First-principles data

Task: estimate the GGA-PBE result for titanium dioxide-II (remark: doubtful).
Answer: average volume per atom 10 Å^3/atom
As measured, TiO2 (P42/mnm) has a volume of 10.39 Å³/atom (diffraction).

Q: What does GGA-PBE give for SrCo2O3 (Cmmm, No. 65) (FM ordering)?
A: The average volume per atom is 13 Å^3/atom.

Q: What does PET-MAD-S 1.6 (machine-learned potential) give for AgCuAl2 (R3m) (-2% biaxial strain in the (11-20) plane)?
A: The average volume per atom is 15 Å^3/atom.

Q: What does PBE+U give for Gd3Ag4Pb4 (C2/m)?
A: The average volume per atom is 26 Å^3/atom.

Q: What does GGA-PBEsol give for NaBiS2 (sodium bismuth sulfide) (R-3m, No. 166) (+0.8% (0001) biaxial strain)?
A: The average volume per atom is 24 Å^3/atom.

Task: estimate the GGA-PBEsol result for MoRh3 (Pm-3m).
Answer: average volume per atom 14 Å^3/atom
In the lab, MoRh3 (P63/mmc) shows a volume of 14.02 Å³/atom (diffraction).

Q: What does GGA-PBE give for TiTa2Nb2N5 (C2/m, No. 12) (+0.5% (001) biaxial strain)?
A: The average volume per atom is 11 Å^3/atom.

Task: estimate the PET-OMat-S (machine-learned potential) result for In2SbAs (P-4m2, No. 115) (P-4m2-ordered, unlike-pair fraction 33%).
Answer: average volume per atom 33 Å^3/atom

Task: estimate the DFT-LDA result for CoPd2NiGe4 (Pm, No. 6) (uniaxial strain ε = +1.5% along [001]).
Answer: average volume per atom 14 Å^3/atom

Task: estimate the SevenNet-0 (machine-learned potential) result for Ir3Cd3AlAs (Pmm2, No. 25) (remark: doubtful: it relaxed to a cell whose proportions differ from the given one's by over 8%).
Answer: average volume per atom 19 Å^3/atom

Q: What does MACE-MPA-0 (machine-learned potential) give for PtPdFe2 (C2/m, No. 12)?
A: The average volume per atom is 14 Å^3/atom.

Q: What does SevenNet-0 (machine-learned potential) give for In3GaP4 (P3m1, No. 156) (uniaxial strain ε = +1% along [1-100])?
A: The average volume per atom is 25 Å^3/atom.

Task: estimate the MACE-MPA-0 (machine-learned potential) result for Mn2Fe3Co3 (Pmm2, No. 25).
Answer: average volume per atom 11 Å^3/atom

Q: What does rev-vdW-DF2 give for Sr (Fm-3m)?
A: The average volume per atom is 54 Å^3/atom.
In experiments on Sr (Fm-3m), the volume is 56.32 Å³/atom (diffraction).

Task: estimate the SevenNet-0 (machine-learned potential) result for cubic cesium lead bromide (Pm-3m, No. 221).
Answer: average volume per atom 43 Å^3/atom
Experimentally, CsPbBr3 (Pm-3m) has a volume of 40.45 Å³/atom (diffraction).

Task: estimate the PET-MAD-S 1.6 (machine-learned potential) result for Hf2GeSiO8 (C2/m).
Answer: average volume per atom 10 Å^3/atom

Task: estimate the rev-vdW-DF2 result for MoTiS4 (P-6m2).
Answer: average volume per atom 18 Å^3/atom

Task: estimate the DFT-LDA result for GeTaCSn (R3m, No. 160).
Answer: average volume per atom 19 Å^3/atom

Q: What does GGA-PBEsol give for W2Ta (I4/mmm, No. 139)?
A: The average volume per atom is 16 Å^3/atom.

Q: What does GGA-PBE give for Sr2TiNbO6 (P4/mmm) (at 8 GPa)?
A: The average volume per atom is 12 Å^3/atom.

Task: estimate the DFT-LDA result for WMoSe2Te2 (P-6m2, No. 187) (-1.2% (0001) biaxial strain).
Answer: average volume per atom 21 Å^3/atom

Task: estimate the GGA-PBEsol result for Sc3Y2N5 (R-3m, No. 166).
Answer: average volume per atom 12 Å^3/atom

Q: What does PET-OMAD-S (machine-learned potential) give for ZnSe (zinc selenide) (P6222, No. 180)?
A: The average volume per atom is 20 Å^3/atom.
Experimentally, ZnSe (F-43m) has a volume of 22.55 Å³/atom (diffraction).

Task: estimate the GGA-PBEsol result for KYAg10 (P6/mmm, No. 191) (uniaxial strain ε = +0.8% along [1-100]).
Answer: average volume per atom 20 Å^3/atom

Task: estimate the PBE+D3(BJ) result for In2S3 (indium(III) sulfide) (R-3m, No. 166).
Answer: average volume per atom 22 Å^3/atom
Experiment gives In2S3 (R-3c) a volume of 21.83 Å³/atom (diffraction).

Q: What does GGA-PBEsol give for Ag2NiGeO4 (Pmm2, No. 25) (-1% (001) biaxial strain)?
A: The average volume per atom is 12 Å^3/atom.

Q: What does Stillinger-Weber (force field) give for β-mercury sulfide (F-43m, No. 216)?
A: The average volume per atom is 25 Å^3/atom.
As measured, it has a volume of 25.05 Å³/atom (diffraction).

Task: estimate the PET-OMAD-S (machine-learned potential) result for RuCo2NiSi8 (Cm, No. 8) (at 4 GPa).
Answer: average volume per atom 13 Å^3/atom

Task: estimate the MACE-MPA-0 (machine-learned potential) result for Hf2P (P-62m, No. 189) (+1.5% (0001) biaxial strain).
Answer: average volume per atom 18 Å^3/atom

Q: What does MACE-MPA-0 (machine-learned potential) give for HfZrSi2O8 (I-4m2, No. 119)?
A: The average volume per atom is 11 Å^3/atom.

Q: What does GGA-PBE give for CuGaPCl (I212121, No. 24) (-1% (001) biaxial strain)?
A: The average volume per atom is 22 Å^3/atom.

Task: estimate the r²SCAN result for KLaSn2Se6 (P4/mmm, No. 123).
Answer: average volume per atom 29 Å^3/atom